Simulation summary

With SevenNet-0 (machine-learned potential), we obtain for La2MnTi3O10 (I-4m2) a stiffness matrix element C44 of 52.29 GPa, a Poisson's ratio (Hill) of 0.311, a longitudinal sound velocity v_l (polycrystalline) of 6.366 km/s, a polycrystalline shear wave velocity of 3.337 km/s and a Debye characteristic temperature from elastic data of 473.3 K.
With DFT-PBE, we obtain for InGaAl2N4 (Pm) (+3% shear strain between [001] and [010]) an E_strained − E_unstrained of 3.102 meV/atom and a shearing stress of 2.725 GPa.
Calculations on beta-Si3N4 (P63/m) (+3.6% biaxial strain in the (0001) plane) with GFN1-xTB (tight binding) yield a V/N of 11.9 A^3/atom. In the lab, unstrained Si3N4 (P63/m) shows a volume of 10.39 Å³/atom (150 K, diffraction).
Calculations on Ga2AsBr (#160) (-1% biaxial strain in the (0001) plane) with PBE0@PBE (remark: doubtful: the step to a band edge, which was taken from another method's bands, may not hold here) yield a calculated direct gap E_g,dir of 2.385 eV.
With PET-MAD-S 1.6 (machine-learned potential), we obtain for titanium tantalum niobium nitride (TiTaNbN3) (#25) a formation energy per atom of -1.54 eV/atom.
Calculations on Cs2Sc2SO3 (#166) with SevenNet-0 (machine-learned potential) yield an arithmetic mean of the Voigt and Reuss shear moduli of 9.51 GPa, an E_VRH of 26.73 GPa, a stiffness matrix element C11 of 72.80 GPa, a stiffness matrix element C12 of 39.38 GPa, a stiffness matrix element C13 of 31.96 GPa and a stiffness matrix element C33 of 69.69 GPa.
With PET-OMAD-S (machine-learned potential), we obtain for zirconium tungsten nitride (ZrWN) (#129) a K_0 of 173 GPa.
With DFT-r2SCAN, we obtain for trigonal tellurium (#152) a Debye characteristic temperature from elastic data of 139.8 K. Experimentally, Te (P3121) has a Debye temperature of 152 K (calorimetric).
With MACE-MPA-0 (machine-learned potential), we obtain for GeZn3O4 (#156) a stiffness matrix element C11 of 141.4 GPa, a stiffness matrix element C12 of 89.23 GPa, a stiffness matrix element C13 of 52.99 GPa, a stiffness matrix element C33 of 116.8 GPa and a stiffness matrix element C44 of -78.83 GPa.
With DFT (LDA), we obtain for intermetallic MnFe2Co (#10) (+2% biaxial strain in the (001) plane, other dimensions held) a net magnetization of 2.00 μB per atom.
Calculations on strontium magnesium tin oxide (Sr2MgSn2O7) (#113) with PBE+D3(BJ) (remark: doubtful) yield a hole effective mass m_h* harmonically averaged over directions of 4.881 m₀.
Calculations on GeZnO2 (#156) with SevenNet-0 (machine-learned potential) yield a stiffness matrix element C11 of 94.70 GPa, a stiffness matrix element C12 of 68.60 GPa, a stiffness matrix element C13 of 11.51 GPa, a stiffness matrix element C33 of 69.24 GPa and a stiffness matrix element C44 of -14.59 GPa.